crystal	space group	system	theory	volume [Å³ per atom]	experiment
strontium niobium nitride SrNbN2	R-3m, #166	without spin polarization	DFT (PBE)	13.4	-
yttrium indium chloride YIn3Cl6	P21/c, #14	-	r2SCAN+rVV10	29.8	-
Na2BeF4	Fd-3m	-	DFT (r2SCAN)	10.8	Na2BeF4 (P21/c): volume = 12.51 Å³/atom (diffraction)
GdBi2O4Cl	P4/mmm	-	DFT (PBE)	17.6	volume = 16.75 Å³/atom (diffraction)
iron osmium silicide FeOsSi2	P4/mmm, #123	-	DFT (r2SCAN)	11.6	-
α-GaGeTe	-	-	DFT (PBE)	30.7	-
lutetium bismuth fluoride LuBiF6	Cmme, #67	-	DFT (r2SCAN)	13.8	-
wurtzite-stannite Cu2CdSiS4	-	-	r2SCAN+rVV10	18.9	volume = 19.24 Å³/atom (diffraction)
Ba4P2O	I4/mmm	-	r2SCAN+rVV10	31.3	-
Cs2GeP2	Ibam, #72	-	DFT (PBE)	35.6	-
(SOCl2)(POCl3)	P1, #1	-	r2SCAN+D4	24.9	-
SbAsTe2I2	C2/m, #12	-	r2SCAN+rVV10	33.8	-